First-principles data

GGA-PBEsol run on hexagonal-diamond Ge (space group No. 194), +3.6% (0001) biaxial strain (remark: without LO-TO splitting) finished: highest Γ-point phonon frequency = 269 1/cm; vs measured: unstrained Ge (4-layer polytype, P63/mmc): highest zone-centre phonon = 299 cm⁻¹ (powder, Raman)
PBE+D3(BJ) run on edgarbaileyite (Hg6Si2O7) finished: average electron effective mass = 0.66 m_e
GGA-PBEsol run on Pb2ZrHfO6 (space group Pmm2), -2% biaxial strain in the (001) plane finished: total energy per atom referenced to zero strain = 8.603 meV per atom, average in-plane stress (tensile positive) = -4.476 GPa
GGA-PBE run on wurtzite CuCl (remark: without LO-TO splitting) finished: highest Γ-point phonon frequency = 247 1/cm; vs measured: CuCl (F-43m): highest zone-centre phonon = 173 cm⁻¹ (single crystal, 80 K, Raman)